Calculated properties

BaSiF₆ (barium hexafluorosilicate) (space group #166)
functional: HSE06
theoretical minimum direct band gap: 10.30 eV

β-gallium selenide
functional: HSE06
theoretical minimum direct band gap: 2.22 eV
ρ: 4.51 g cm⁻³
E_compound − E_competing phases: -113 meV per atom
lab value: smallest direct gap 1.97 eV (powder, diffuse reflectance), density 5.03 g/cm³ (hexagonal)

SiB₃N₃H₄ (space group #31)
functional: HSE06
theoretical minimum direct band gap: 5.72 eV

Ba₂SnPoO₆ (space group #225)
functional: HSE06
theoretical minimum direct band gap: 3.84 eV
ρ: 7.49 g cm⁻³